Computed values

TiTa2Ru [F-43m, no. 216], under an applied pressure of 9 GPa by GW (G0W0 from PBEsol) → DOS near EF (about ±0.2 eV) 0.986 states/eV per atom, mean magnitude of the group velocity on the Fermi surface 4.543 10⁵ m/s
Zr2TaIr [Cmmm, no. 65] by BEEF-vdW → volume per atom 19.3 Å³ per atom
ordered AuHgScTe0.5S2.5 [P1, no. 1] by BEEF-vdW → average electron effective mass 0.83 m0
Sc3TiZn4 [P4/mmm] by r²SCAN → DOS near EF (about ±0.2 eV) 0.804 states/eV per atom
ordered In0.2Ga0.8P0.2As0.8 [R3m, no. 160], (0001)-plane biaxial strain: +1.5%, cell clamped out of plane by GGA-PBEsol (remark: without LO-TO splitting) → highest optical phonon frequency at Γ 344 cm-1
ordered GaAs0.5Sb0.5 [P3m1, no. 156], under an applied pressure of 2 GPa by r²SCAN → a 4.121 Å, c 13.59 Å, D_calc 5.583 g/cc, mean nearest-neighbour (NN) spacing 2.498 Å, shortest center-to-vertex distance in the Sb coordination polyhedron 2.569 Å, maximum distance from Sb to its first-shell neighbors 2.636 Å
lanthanum iron oxide (LaFeO3) [Imma, no. 74] by r²SCAN (remark: doubtful; without LO-TO splitting) → highest optical phonon frequency at Γ 677 cm-1 [experiment: LaFeO3 (Pnma): highest zone-centre phonon = 642 cm⁻¹ (at 80 K, by Raman scattering, on a powder)]
WRh2Al [P4/mmm, no. 123] by GGA-PBEsol (remark: without LO-TO splitting) → highest optical phonon frequency at Γ 345 cm-1